First-principles data

When rhombohedral Cd3ZnSeTe3 (space group R3m) (-1.5% equibiaxial strain in (10-10)) is calculated with PBEsol, the volume per atom is 30.5 Å³/atom.
When orthorhombic BaAsF (space group Cmcm) (+2% equibiaxial strain in (001)) is calculated with PET-MAD-S 1.6 (machine-learned potential), the volume per atom is 24.5 Å³/atom.
We ran PBEsol on cubic Rh2CuGe (space group Fm-3m) and found that its volume per atom is 12.9 Å³/atom.
When tetragonal ZrRhCuSi2 (space group I-4m2) is calculated with revTPSS, the volume per atom is 14.5 Å³/atom.
We ran LDA on tetragonal tin ditelluride (SnTe2) (space group I4/mmm) and found that its volume per atom is 30.0 Å³/atom.
When ZrIrCuIn (space group F-43m) is calculated with MACE-MPA-0 (machine-learned potential), the volume per atom is 17.3 Å³/atom.
We ran r2SCAN+rVV10 on Pb2SnBr6 (space group R-3m) and found that its volume per atom is 34.7 Å³/atom.
When tetragonal Al2GeSe (space group I-42d) (+2% equibiaxial strain in (001)) is calculated with LDA, the volume per atom is 23.6 Å³/atom.
When tetragonal YHfRu2 (space group P4/mmm) is calculated with MACE-MPA-0 (machine-learned potential), the volume per atom is 18.5 Å³/atom.
We ran HSE06 on tetragonal CaIrRuGe2 (space group I-4m2) and found that its volume per atom is 17.9 Å³/atom.
We ran PET-OMAD-S (machine-learned potential) on hexagonal NaNbSe2 (space group P6_3/mmc) and found that its volume per atom is 20.0 Å³/atom. In the lab, it shows a volume of 20.10 Å³/atom (diffraction).
When trigonal BiSc3In2N6 (space group P3m1) is calculated with PET-OMat-S (machine-learned potential), the volume per atom is 12.9 Å³/atom.
We ran OFR2 on Ba2MgCdGa6 (space group C222) and found that its volume per atom is 22.9 Å³/atom.
We ran PET-MAD-S 1.6 (machine-learned potential) on orthorhombic LaInSi (space group Pmmm) and found that its volume per atom is 25.2 Å³/atom.
When rhombohedral ordered Ge0.75Si0.25 (space group R3m) (+1% equibiaxial strain in (0001)) is calculated with Tersoff (force field), the volume per atom is 22.3 Å³/atom.
We ran SevenNet-l3i5 (machine-learned potential) on trigonal SrCa2As2 (space group P-3m1) and found that its volume per atom is 31.2 Å³/atom.